Calculated properties

When InAg7O4 (space group C2/m, No. 12) (+0.75% biaxial strain in the (001) plane) is calculated with DFT-PBEsol, the longest distance from O to its first shell of neighbours is 2.284 Å and the strain normal to the (001) plane is -1.344 %. We ran PET-OMat-S (machine-learned potential) on AgSnN (space group P63mc, No. 186) and found that its volume is 16.9 Å³/atom. As measured, Ti (fcc, Fm-3m) has a = 4.02 Å (film, nanostructure, nanocrystalline, initial growth stage, ion-beam sputtered). As measured, Ti (α, hcp, P63/mmc) has a density of 4.51 g/cm³ (293 K). We ran DFT-PBEsol on face-centered cubic Ti and found that its lattice constant a is 4.049 Å, its density is 4.789 g/cm³ and its mean distance to the nearest neighbour is 2.863 Å. We ran DFT-PBEsol on Ga5N4As (space group R3m, No. 160) and found that its density is 6.025 g/cm³, its mean distance to the nearest neighbour is 1.994 Å, its lattice constant a is 3.299 Å, its lattice constant c is 42.07 Å and its mean distance from the N site to its 4 nearest neighbours is 1.986 Å. When La3Si2N3O4 (space group Immm, No. 71) (+2.25% biaxial strain in the (001) plane, other dimensions held) is calculated with DFT-PBE, the mean electron mass is 0.48 m_e. As measured, NbN (P63/mmc) has a volume of 10.55 Å³/atom (diffraction). We ran PET-MAD-S 1.6 (machine-learned potential) on δ′-NbN and found that its volume is 10.7 Å³/atom. When BaH2 (space group Fm-3m, No. 225) is calculated with DFT (LDA), the computed smallest direct gap is 1.747 eV. When SnO (space group Pmn21, No. 31) is calculated with DFT (LDA), the energy relative to the Cmc21 structure is -44.53 meV/atom.